We ran DFT (r2SCAN) on Nb4FeSi (space group P4/mcc) and found that its largest sphere-integrated spin magnetisation is 1.86 μ_B. When SrCu2In (space group R-3m) is calculated with DFT (r2SCAN), the principal component of the electric field gradient at the strontium site is -5.82 ×10²¹ V/m², the η of the EFG at Sr is 0.00, the Sr quadrupolar coupling magnitude is 42.9 MHz, the highest NQR transition frequency for Sr is 7.15 MHz, the principal component of the electric field gradient at the copper site is 5.84 ×10²¹ V/m² and the η of the EFG at Cu is 0.00. When La2Mn2C3 (space group C2/m) is calculated with DFT (r2SCAN), the average on-site plus induced spin moment μs per Mn is 1.65 μ_B. When HfTiAsP (space group P-3m1) is calculated with DFT (r2SCAN), the elastic constant C11 is 219 GPa, the elastic constant C12 is 87.5 GPa, the elastic constant C13 is 97.0 GPa, the elastic constant C33 is 250 GPa, the elastic constant C44 is 130 GPa and the elastic constant C14 is -7.4 GPa. We ran DFT (r2SCAN) on SrCu2GaS4 (space group I-42m) and found that its average volume of strontium atoms by Bader partitioning is 17.8 Å3, its average volume of copper atoms by Bader partitioning is 14.6 Å3, its average volume of gallium atoms by Bader partitioning is 11.6 Å3 and its average volume of sulfur atoms by Bader partitioning is 24.9 Å3. When KNaBi2Ti4O12 (space group Amm2) is calculated with r²SCAN shifted to the HSE06 gap, the photon energy at which the direct absorption coefficient reaches 1 μm⁻¹ is 4.54 eV, the calculated absorption threshold measured from the band-gap energy is 0.56 eV, the photon energy at which the direct absorption coefficient reaches 10 μm⁻¹ is 4.90 eV, the α_dir(589 nm) is 0.00 per μm and the theoretical maximum power conversion efficiency of a 0.5 μm thick solar cell from direct absorption is 0.0 %. We ran DFT (r2SCAN) on Li4Ag4Au (space group I4/mmm) and found that its principal component of the electric field gradient at the lithium site is -0.07 ×10²¹ V/m², its η of the EFG at Li is 0.28, its Li quadrupolar coupling magnitude is 0.067 MHz, its highest NQR transition frequency for Li is 0.034 MHz, its principal component of the electric field gradient at the silver site is -8.18 ×10²¹ V/m² and its η of the EFG at Ag is 0.57. When half-Heusler ZrCoSb is calculated with DFT (r2SCAN), the rigidity modulus is 86.2 GPa, the modulus of elasticity is 216 GPa, the lateral contraction ratio ν is 0.25, the ρ is 8.10 g/cm^3, the hydrostatic bulk modulus is 146 GPa and the Ranganathan–Ostoja-Starzewski anisotropy index is 0.21. Experimentally, it has a Young's modulus of 207 GPa (half-Heusler, polycrystal, PEM) and a bulk modulus of 135 GPa. When BiAuCl6 (space group P-1) is calculated with r²SCAN+rVV10, the distance to the convex hull is 0.0 meV atom⁻¹, the cohesive energy (E_coh) is 2.66 eV per atom, the ρ is 4.86 g/cm^3 and the ΔEf with SOC is -0.830 eV per atom. When NiPt2Ge3 (space group C2/m) is calculated with DFT (r2SCAN), the Ni–Ge nearest-neighbor distance is 2.43 Å and the Pt–Ge nearest-neighbor distance is 2.52 Å. We ran DFT (r2SCAN) on Y4Ir3Ga16 (space group P4/mmm) and found that its density of states at the Fermi energy including spin-orbit interaction is 0.14 per eV per atom. We ran r²SCAN+rVV10 on C12H16N3O2 (space group C2/c) and found that its electron effective mass at 8° from the normal to the bc plane is 14 m_e, its conduction-band effective mass along b is 16 m_e and its effective mass of electrons at an angle of 8° to the crystallographic c axis is 36 m_e. We ran r²SCAN+rVV10 on In4SnTe3 (space group I4/mcm) and found that its 5s orbital population per Te atom (occupied states) is 1.8, its occupied Te 5s band center relative to the Fermi level is -11.51 eV, its 5p orbital population per Te atom (occupied states) is 4.3 and its occupied Te 5p band center relative to the Fermi level is -3.11 eV. When Hf2Ga3 (space group Fdd2) is calculated with DFT (r2SCAN), the ρ × λ (worst axis) is 25.7 ×10⁻¹⁶ Ω m². When CoPd8 (space group I4/mmm) is calculated with DFT (r2SCAN), the unscreened Drude plasma energy is 5.88 eV, the lowest plasmon excitation energy is 7.87 eV, the localised surface plasmon Q factor (−ε1/ε2) for 633 nm light is 0.76, the fraction of incident sunlight absorbed by an opaque specimen is 26 %, the daylight transmission at 10 nm thickness is 21 % and the hyperbolic bandwidth is 0.00 eV. We ran DFT (r2SCAN) on Y3Al4Ge2 (space group C2/m) and found that its spectral position of the reflectivity minimum is 420 nm and its reflectance at the dip minimum is 48 %.